Calculated properties

According to SCAN, NbSiCSn in #31 has a ΔHf of 0.2 eV per atom.

According to LDA, Al2PAs in R3m (remark: doubtful: it includes the strain energy of another functional's geometry) has a ΔHf of -0.5 eV per atom.

At the LDA level, an isolated sheet of WS2 (bilayer, 180° twist, S on top of W) shows an IP of 5.5 eV.

At the r2SCAN level, Zr2SO in #187 shows a ΔHf of -2.1 eV per atom.

According to HSE06, an isolated sheet of ScSbSe2Te (bilayer, parallel stacking, Te over Se) (remark: doubtful: the gap is so narrow that the bands may be crossed or inverted) has a calculated electronic band gap of 0.1 eV.

According to PBEsol, AgCuNiSn in #6 (periodic 2/2 multilayer) has a ΔHf of 0.0 eV per atom.

According to PBEsol, Nb3Hg in #223 has a mass per unit volume of 11.14 g/cm3, a mean NN distance of 2.691 Å, a cell length a of 5.229 Å and an average distance between Nb and its 14 nearest neighbours of 3.038 Å.

At the GW (G₀W₀@PBE) level, TaO2F in #123 shows a calculated electronic band gap of 2.9 eV. Experimentally, TaO2F (perovskite-type with empty A site, Pm-3m) has a band gap of 4.1 eV (powder, diffuse reflectance).

According to PBE+D3(BJ), an isolated sheet of Ce2TeI2 (parallel-stacked bilayer, I on top of I) has a work function φ of 3.8 eV.

According to PET-OMat-S (machine-learned potential), LaRhAs in I41md has a V/N of 22 Å3/atom. Experiment gives it a volume of 21.84 Å³/atom (diffraction).

At the revTPSS level, Ni4Co in #87 (remark: doubtful: it includes the strain energy of another functional's geometry) shows a ΔHf of 0.0 eV per atom.

According to MACE-MPA-0 (machine-learned potential), an isolated sheet of Tl2O has a ΔHf of -0.7 eV per atom.

According to PBE+D3(BJ), CdZnS2 in P3m1 has a ΔHf of -0.7 eV per atom.

According to r²SCAN+rVV10, an isolated sheet of NbS2 (parallel-stacked bilayer, S on top of S) has a calculated electronic band gap of 0.0 eV.

According to PBE, TiRuRhCo in Pmmm has a V/N of 13 Å3/atom.

According to PBEsol, V2TaTiC4 in #13 (periodic 2/2 multilayer) has a calculated electronic band gap of 0.0 eV.